Simulation summary

Formula  Symmetry  experiment  Theory  Result
indium metal (In)  No. 229  -  rev-vdW-DF2  density of states N(E) averaged over approximately EF ± 0.2 eV 0.469 states/eV per atom; mean Fermi velocity ⟨vF⟩ 14.35 10⁵ m/s; C11 35.64 GPa; C12 35.76 GPa; C44 9.83 GPa
elemental selenium (Se)  No. 51  Se (P21/c): volume = 29.25 Å³/atom (150 K, diffraction)  DFT (PBE)  average volume per atom 24.2 Å³/atom